Simulation summary

Crystal	Space group	Case	Functional	Remark	Formation energy [eV per atom]	observed
CrFeInY₂	Pmmm	(1+1) SL	PBEsol	-	-0.09	-
AsBGeSi	P4̄	(2+2) SL	HSE06	-	-0.03	-
Nb₂PtV₂	P2/c	(2+2) SL	PBEsol	-	-0.19	-
CLaNb₂Si₂	P4/mmm	-	PBEsol	-	-0.66	-
AsCuGeS	R3m	-	RPA@r2SCAN	-	-0.29	-
Heusler Co₂FeGe	-	-	BLYP	doubtful: it includes the strain energy of another functional's geometry	0.01	formation enthalpy -46 kJ/mol, or -0.12 eV per atom (give or take 0.022, at 298 K, by direct synthesis calorimetry)
CeZrS4	P4/mmm	1 + 1 superlattice	PET-OMat-S (machine-learned potential)	-	-1.52	-
eta-CFe₂	-	-	PET-OMat-S (machine-learned potential)	-	0.01	CFe2 (phase not stated): formation enthalpy 20.6 kJ/mol (298 K)